Simulation summary

According to HSE06, delafossite AgAlO2 (R-3m) has a calculated lowest direct bandgap of 4.16 eV, a calculated band-gap energy (incl. SOC) of 2.83 eV, a density of 6.28 g/cc and a signed distance to the hull of all other phases (positive above) of -32 meV/atom. Experiment gives it an optical gap of 3.6 eV (powder, diffuse reflectance).
According to r²SCAN+rVV10, a BiLuNa2Te4(101) slab (P2/m) has a γ_surf of 0.5 J/m^2.
According to r²SCAN+rVV10, KGe3As3 (C2/m) has a mean atomic volume of 26 Å3/atom.
According to r2SCAN, a neutral vacant O site (Va_O) in Nb2InZnBa4O12 (P4/mmm) has a vacancy-induced change in total magnetic moment of -3.13 μB.
At the r2SCAN level, Hf4CuLi7O12 (P2) shows a net magnetic moment μ of 0.0 Bohr magnetons per atom.
According to HSE06, ZnAgKSiO4 (Pc) has a calculated lowest direct bandgap of 3.76 eV, a calculated band-gap energy (incl. SOC) of 3.25 eV, a density of 4.58 g/cc and a signed distance to the hull of all other phases (positive above) of 31 meV/atom.
At the r2SCAN level, half-Heusler PdYSb (F-43m) shows a net magnetic moment μ of 0.0 Bohr magnetons per atom.
At the PBEsol level, a ThSr2Si4O12(100) slab (P4/nbm) (another cut) (remark: may be polar) shows a γ_surf of 2.2 J/m^2.